At the r2SCAN+D3(BJ) level, a two-dimensional structure of ordered AlSe₀.₅S₀.₅ in R3m (4-layer-thick film) shows a computed bandgap energy of 1.8 eV.
According to DFT-PBEsol, a thin (111)-oriented layer of Mg₃Sc (ca. 8 Å thick, outermost magnesium exchanged for palladium) has a computed bandgap energy of 0.0 eV.
In experiments on bulk Cu2GeS3 (Cc), the band gap is 1.65 eV (powder, 295 K, quantum-efficiency edge). According to DFT-PBE, the (010) surface of monoclinic Cu2GeS3 in Cc (11.3 Å film) has a computed bandgap energy of 0.4 eV.
At the rSCAN level, Se₅S in C2 shows a computed bandgap energy of 0.9 eV.